ZnSr2 [I4/mcm, tetragonal]
functional: r2SCAN
DOS near E_F (about ±0.2 eV): 0.965 states/eV per atom
unscreened plasma energy averaged over polarisation directions: 3.436 eV
ω_p (basal plane): 3.365 eV
ω_p ∥ c: 3.574 eV
orientation-averaged ρλ product: 21.56 10⁻¹⁶ Ω m²
ab-plane ρ × λ: 21.99 10⁻¹⁶ Ω m²

GaInSb2Se2Te4 [Pm, monoclinic]
functional: r2SCAN+D3(BJ)
calculated E_g: 0.00 eV

AlSc3N4 [I4/mmm, tetragonal], -1% (001) biaxial strain
functional: GLLB-SC
calculated min. direct gap: 1.792 eV

Ga2SrBaGe2 [P4mm, tetragonal]
functional: LDA
DOS near E_F (about ±0.2 eV): 0.419 states/eV per atom

GaInS2 [I4/mcm, tetragonal]
functional: PBEsol
remark: doubtful
lowest optical phonon frequency at Γ (imaginary shown as negative): -54.03 cm⁻¹

InB3P3Sb [P3m1, trigonal]
functional: HSE06
C33: 319.1 GPa
C44: 65.35 GPa
isotropic Poisson ratio (VRH): 0.239
Vickers hardness (empirical model): 10.39 GPa
polycrystalline P-wave velocity: 6.558 km/s
polycrystalline transverse sound velocity: 3.842 km/s

Y2MgSiO6 [R-3, rhombohedral]
functional: BEEF-vdW
electron effective mass: 1.51 m₀

BiInTe2 [R3m, rhombohedral]
functional: PBEsol
C44: 21.20 GPa
isotropic Poisson ratio (VRH): 0.289
polycrystalline P-wave velocity: 2.676 km/s
polycrystalline transverse sound velocity: 1.458 km/s
Debye temperature (elastic): 150.8 K

cobalt monogermanide [Pnma, orthorhombic], -2% (010) biaxial strain
functional: HSE06
calculated E_g: 0.00 eV
experimental value: unstrained CoGe (P213): band gap = 0 eV (metallic, no gap)

AlIrTaLi [F-43m, cubic]
functional: HSE06
calculated E_g: 1.08 eV

CrB-type vanadium monoboride, [010] axis strained uniaxially by -2.4%
functional: PBEsol
lowest optical phonon frequency at Γ (imaginary shown as negative): 287.9 cm⁻¹

LiKTe [P-6m2, hexagonal]
functional: r2SCAN
calculated E_g: 2.61 eV

K3PS3 [R3m, rhombohedral]
functional: AM05
mean atomic volume: 28.4 Å³ per atom

BaSrCl4 [R-3m]
functional: r2SCAN
static k value: 7.5

germanium carbide [P-6m2, hexagonal], -2% (0001) biaxial strain
functional: PBEsol
lowest optical phonon frequency at Γ (imaginary shown as negative): 96.34 cm⁻¹

W2InScO8 [P-3m1, trigonal], under an applied pressure of 2 GPa
functional: r2SCAN
ΔV/V_0: -4.860 %